* InGa3As4 (P-4m2): r²SCAN calculated energy gap 0.58 eV; vs measured: In0.25Ga0.75As (alloy, F-43m): band gap 1.18 eV (film, strained on GaAs, optical measurement)
* orthorhombic NiSi (Immm): MACE-MPA-0 (machine-learned potential) (remark: doubtful: it relaxed to a cell whose proportions differ from the given one's by over 8%; without LO-TO splitting) top zone-centre optical mode 446 1/cm; vs measured: NiSi (Pnma): highest zone-centre phonon 398 cm⁻¹ (film, Raman scattering at room temperature)
* cubic MgRh₂Si (Fm-3m): HSE06 electronic DOS in a window of about ±0.2 eV centered on the Fermi energy 0.185 states/eV per atom, average electron speed at the Fermi level 6.769 10⁵ m/s
* rhombohedral NaLi₂AsBr₆ (R-3): GAM harmonic mean of the directional hole effective masses 2.563 m0
* OsPt4 (I4/m): r2SCAN+SOC electronic DOS in a window of about ±0.2 eV centered on the Fermi energy 0.988 states/eV per atom
* tetragonal BaPb₂SrO₄ (P4/mmm): WC conduction-band effective mass 0.11 m0
* tetragonal Ti₂Ta₂Ru (I4/mmm): HSE06 formation enthalpy -0.33 eV atom⁻¹
* YPdAu4 (F-43m): r2SCAN-L electronic DOS in a window of about ±0.2 eV centered on the Fermi energy 0.576 states/eV per atom
* cubic GdNi₂ (Fd-3m): PBEsol+U total magnetic moment per atom 0.00 Bohr magnetons per atom; vs measured: saturation moment per atom 2.307 μB (magnetization)
* tetragonal HfNi₂Si₃ (P-4m2): r²SCAN average volume per atom 14.7 Å^3/atom
* tetragonal MgHg₂WN₄ (I-42m): PBEsol C33 166.5 GPa, C44 24.26 GPa, Hill-averaged Poisson ratio 0.388, isotropic aggregate V_P 4.196 km/s, S-wave velocity of the polycrystalline material 1.796 km/s, elastic Debye temperature θ_D 246.2 K
* rhombohedral Au₈SF₆ (R-3): TM (remark: doubtful: the gap is so narrow that the bands may be crossed or inverted) calculated smallest valence-to-conduction band gap at the same k-point 0.364 eV
* In3Al2Sb5 (Imm2): PBEsol average volume per atom 32.3 Å^3/atom
* anatase (TiO₂), uniaxial ε_[001] = +1.6%, ε_⊥ = 0: LDA calculated energy gap 2.06 eV; vs measured: unstrained TiO2 (anatase, I41/amd): band gap 3.3 eV (298 K, stated as direct)
* Ca4Cu3AuGa2 (Cm), -1% biaxial strain in the (001) plane: PBEsol (remark: without LO-TO splitting) top zone-centre optical mode 221 1/cm
* LaBiTiAlO6 (R3): PBEsol+SOC electronic DOS in a window of about ±0.2 eV centered on the Fermi energy 0.380 states/eV per atom, maximum local spin moment 0.588 Bohr magnetons, largest absolute orbital contribution to an atom's magnetic moment 0.015 Bohr magnetons